Within DFT-PBEsol, beta-Si3N4 (P63/m) is found to have a unit-cell parameter a of 7.628 Å and a lattice parameter c of 2.911 Å. In experiments on Si3N4 (P63/m), a = 7.595, c = 2.902 Å (β, X-ray diffraction).

Within PBE0, a sheet of SnSSe (P2/m, no. 10) (2 layers) is found to have a calculated energy band gap of 2.2 eV. Experiment gives SnSSe (alloy, P-3m1) a band gap of 1.59 eV (nanostructure, diffuse reflectance).

Within DFT-HSE06, sphalerite ZnTe(110) surface (4.4 Å film) is found to have a CBM depth below vacuum of 2.8 eV. When ZnTe (cubic, F-43m) is measured, the electron affinity is 3.53 eV (298 K).

NaCl-type SnSe was studied in DFT-PBEsol, where its unit-cell parameter a equals 5.951 Å. Experiment gives SnSe (Fm-3m) a = 6.02 Å (cF8).

Mg₄SiGe(101) surface (P4/mmm, no. 123) (3.6 Å film) was studied in DFT (LDA), where its specific surface energy equals 0.7 J m⁻².

Within DFT-PBEsol, Sn₂GeSi₃N₈ (Pm, no. 6) is found to have a formation energy per atom of -0.4 eV per atom.

Within DFT (LDA), a neutral As-on-S antisite (next to 1 P) in Na6AsPS8 (P-4) (32-atom cell, from the pure elements) (remark: doubtful: it includes the strain energy of another functional's geometry) is found to have a formation energy of 2.5 eV.

Within DFT-PBE, a sheet of YCI (C2/m, no. 12) (2 layers) is found to have an electronic density of states near the Fermi level (within about 0.2 eV) of 0.284 states/eV per atom.

Al₂PAs(100) surface (Pmn2₁, no. 31) (9.9 Å film) was studied in DFT-PBEsol, where its nearest-neighbor distance averaged over all atoms equals 2.372 Å, its z_max − z_min of the slab's atomic positions equals 8.453 Å and its closest atom–atom distance equals 2.324 Å.

Sc₂AlN₃ (Cmc2₁, no. 36) was studied in DFT-PBEsol, where its calculated energy band gap equals 0.7 eV.

Within MACE-MPA-0 (machine-learned potential), Li₄TaBiNb₂O₁₂ (R3, no. 146) is found to have a bulk modulus of 99 GPa.

Pb substituting for Ga in chalcopyrite CuGaSe2 (I-42d) (1 in 8) was studied in SCAN (remark: doubtful: it includes the strain energy of another functional's geometry), where its substitution energy equals 1.6 eV.

Within DFT-PBEsol, CuAu-ordered Ga₂SbAs (P4̄m2, no. 115) is found to have an atomic volume of 26 Å3/atom.

Within DFT-PBE, NiCuAl₂(110) surface (P4/mmm, no. 123) (4.1 Å film) (remark: doubtful: it includes the strain energy of another functional's geometry) is found to have a specific surface energy of 1.2 J m⁻².

Within DFT (LDA), YGaPb(101̄0) surface (P6̄2m, no. 189) (19.9 Å film) (remark: doubtful: it includes the strain energy of another functional's geometry) is found to have a specific surface energy of 1.0 J m⁻².

wurtzite AlAs(101̄0) surface (P6₃mc, no. 186) (10.4 Å film) was studied in DFT (LDA), where its calculated direct gap Eg,dir equals 1.690 eV. Experimentally, bulk AlAs (F-43m) has a smallest direct gap of 3.0 eV (300 K).

A sheet of BiSbSeTe₂ (R3m, no. 160) (1 layer) was studied in DFT (LDA), where its calculated energy band gap equals 0.7 eV.

Within PET-OMAD-S (machine-learned potential), Ga₄AlAs₅ (Imm2, no. 44) is found to have an atomic volume of 23 Å3/atom.

Within DFT-r2SCAN, LaRu₂P₂(101) surface (I4/mmm, no. 139) (7.5 Å film) (remark: doubtful: it includes the strain energy of another functional's geometry) is found to have a specific surface energy of 1.6 J m⁻².

Sr₃CaSi₈ (C222, no. 21) was studied in DFT-r2SCAN, where its formation energy per atom equals -0.4 eV per atom.

Within DFT-r2SCAN, the V_P⁰ defect (next to 3 Al and 1 Ga) in GaAlP₂ (R3m, no. 160) (28-atom cell, from the pure elements) (remark: doubtful: it includes the strain energy of another functional's geometry) is found to have a formation energy of 4.6 eV.

MgZn₄O₅ (R3m, no. 160) was studied in DFT-PBEsol (remark: doubtful: it includes the strain energy of another functional's geometry), where its formation energy per atom equals -1.7 eV per atom.

tetragonal Pt₂Si(100) surface (9.8 Å film) was studied in DFT-PBE (remark: doubtful: it includes the strain energy of another functional's geometry), where its specific surface energy equals 1.6 J m⁻².

Within DFT-PBEsol, the (001) surface of SrCaSi (Pnma) (13.5 Å film) is found to have a nearest-neighbor distance averaged over all atoms of 3.032 Å, a z_max − z_min of the slab's atomic positions of 12.09 Å and a closest atom–atom distance of 2.951 Å.

Within DFT-PBE, CaF2-type PtAl₂(110) surface (8.4 Å film) is found to have a work function φ of 4.5 eV.

As₂Se₃ (P2₁/c, no. 14) was studied in PBE+D3(BJ), where its harmonic mean of the directional hole effective masses equals 0.464 m0.

FeCoNi(100) surface (Imm2, no. 44) (4.9 Å film) was studied in RPBE (remark: doubtful: it includes the strain energy of another functional's geometry), where its specific surface energy equals 2.4 J m⁻².

The W_Mo⁰ defect (site 1 of 2) in W₂Mo₂S₅Se₃ (P3m1, no. 156) (36-atom cell) was studied in HSE06@PBE, where its calculated max. energy gap near EF equals 0.950 eV and its calculated HOMO-LUMO gap equals 0.950 eV.

InGaS₃ (R3c, no. 161) was studied in DFT (LDA), where its calculated energy band gap equals 0.4 eV. Experiment gives InGaS3 (P61) a band gap of 2.73 eV (imaging spectroscopic ellipsometry).

Si(110) surface (Ia3̄, no. 206) (11.8 Å film, hydrogen-capped) was studied in DFT (LDA) (remark: doubtful: it includes the strain energy of another functional's geometry), where its E_surf with the bulk solid and H₂ molecules as reference states equals -0.070 J m⁻².

C substituting for N in TaMoN2 (P-3m1) (25% C) was studied in DFT (LDA), where its electronic density of states near the Fermi level (within about 0.4 eV) equals 0.326 states/eV per atom.

HfSnSi₂O₈ (I4̄m2, no. 119) was studied in DFT (LDA), where its calculated max. energy gap near EF equals 2.495 eV and its calculated HOMO-LUMO gap equals 2.495 eV.